DFT results

DFT (PBEsol) run on ZrTaSi4 (space group Cm) (remark: without LO-TO splitting) finished: ω_max(Γ) = 386 cm-1
DFT (r2SCAN) run on WNb4 (space group I4/m), (001) in-plane biaxial strain of +1.5%, no out-of-plane cell relaxation (remark: without LO-TO splitting) finished: ω_max(Γ) = 208 cm-1
rVV10 run on β-V2O5 (space group P21/m) (remark: without LO-TO splitting) finished: ω_max(Γ) = 1045 cm-1; vs observed: highest zone-centre phonon 1017 cm⁻¹ (powder, Raman spectroscopy)
DFT (r2SCAN) run on LiH (space group R3m), (0001) biaxial strain, ε = -4.5% (remark: without LO-TO splitting) finished: ω_max(Γ) = 1233 cm-1; vs observed: unstrained LiH (Fm-3m): highest zone-centre phonon 592 cm⁻¹ (zone-centre TO phonon)
vdW-DF-cx run on PdSrH2 (space group R-3m), fixed BaPdH2 cell (remark: without LO-TO splitting) finished: ω_max(Γ) = 1776 cm-1
DFT (r2SCAN) run on Zn5CdMgO7 (space group R3m) (remark: without LO-TO splitting) finished: ω_max(Γ) = 649 cm-1
DFT (r2SCAN) run on Y2O (space group P6_3mc) (remark: without LO-TO splitting) finished: ω_max(Γ) = 321 cm-1
rVV10 run on BiInS3 (space group Cmc2_1) (remark: without LO-TO splitting) finished: ω_max(Γ) = 275 cm-1
DFT (PBEsol) run on CdHf3N4 (space group Pm-3m) (remark: without LO-TO splitting) finished: ω_max(Γ) = 560 cm-1
DFT (r2SCAN) run on GaYF6 (space group R-3) (remark: without LO-TO splitting) finished: ω_max(Γ) = 626 cm-1
BEEF-vdW run on CdI2-type SiS2, +1% strain along [11-20], no Poisson relaxation (remark: without LO-TO splitting) finished: ω_max(Γ) = 558 cm-1; vs observed: unstrained SiS2 (bulk chain structure of edge-sharing tetrahedra, Ibam): highest zone-centre phonon 630 cm⁻¹ (Raman)
DFT (r2SCAN) run on Cu3Rh2 (space group R-3m) (remark: without LO-TO splitting) finished: ω_max(Γ) = 254 cm-1
DFT (PBEsol) run on Sr2LiNS (space group P4/mmm) (remark: without LO-TO splitting) finished: ω_max(Γ) = 601 cm-1
EAM (force field) run on MoTi4 (space group I4/m) (remark: without LO-TO splitting) finished: ω_max(Γ) = 297 cm-1
DFT (PBEsol) run on AlBN2 (space group P3m1), pressurized to 10 GPa (remark: without LO-TO splitting) finished: ω_max(Γ) = 1052 cm-1
DFT (PBEsol) run on HgTe (space group F-43m), -4.5% biaxial strain in the (001) plane (remark: without LO-TO splitting) finished: ω_max(Γ) = 126 cm-1; vs observed: HgTe (zinc blende, F-43m): highest zone-centre phonon 116 cm⁻¹ (film, 1.5 K, resonant Raman scattering)
hybrid DFT (HSE06) run on NiRh5 (space group P4/mmm), -2% [001] uniaxial strain (remark: without LO-TO splitting) finished: ω_max(Γ) = 286 cm-1
optB88-vdW run on 4H-SnS2, [1-100], [11-20] shear strain component = +1.5% (remark: without LO-TO splitting) finished: ω_max(Γ) = 334 cm-1; vs observed: unstrained SnS2 (P-3m1): highest zone-centre phonon 339 cm⁻¹ (single crystal, room-temperature far-infrared reflectivity)
PET-OMat-S (machine-learned potential) run on RhMo2Ti2 (space group I4/mmm) (remark: without LO-TO splitting) finished: ω_max(Γ) = 309 cm-1
SevenNet-0+D3(BJ) (machine-learned potential) run on InPO4 (space group C222_1) (remark: without LO-TO splitting) finished: ω_max(Γ) = 1071 cm-1
DFT (PBEsol) run on AcCsTeSe (space group R3m), +1% [11-20] uniaxial strain (remark: without LO-TO splitting) finished: ω_max(Γ) = 129 cm-1
hybrid DFT (HSE06) run on Cd2AsI (space group I-42d), fixed Cd2AsBr cell (remark: without LO-TO splitting) finished: ω_max(Γ) = 265 cm-1
hybrid DFT (HSE06) run on LuSbO4 (space group P2/c) (remark: without LO-TO splitting) finished: ω_max(Γ) = 767 cm-1
DFT (r2SCAN) run on Al3BP4 (space group P-4m2) (remark: without LO-TO splitting) finished: ω_max(Γ) = 638 cm-1
MACE-MPA-0 (machine-learned potential) run on W2MoZrN2 (space group Amm2) (remark: without LO-TO splitting) finished: ω_max(Γ) = 504 cm-1
DFT (PBEsol) run on B2NP (space group I-42d), pressurized to 3 GPa (remark: without LO-TO splitting) finished: ω_max(Γ) = 936 cm-1
MACE-MPA-0 (machine-learned potential) run on antiperovskite AlLa3C (remark: without LO-TO splitting) finished: ω_max(Γ) = 135 cm-1
DFT (PBEsol) run on InAlRaTe4 (space group I222) (remark: without LO-TO splitting) finished: ω_max(Γ) = 302 cm-1
DFT (r2SCAN) run on NaVTe3 (space group C2221) (remark: without LO-TO splitting) finished: ω_max(Γ) = 297 cm-1
DFT (PBEsol) run on SrGe2Te3 (space group P-3m1), fixed SrSn2Te3 cell (remark: without LO-TO splitting) finished: ω_max(Γ) = 135 cm-1
MACE-MPA-0 (machine-learned potential) run on Sn2Pb2S3Se (space group R-3m), -4.5% [0001] uniaxial strain (remark: without LO-TO splitting) finished: ω_max(Γ) = 236 cm-1
MACE-MPA-0 (machine-learned potential) run on InSnCu2Au2 (space group I4mm) (remark: without LO-TO splitting) finished: ω_max(Γ) = 161 cm-1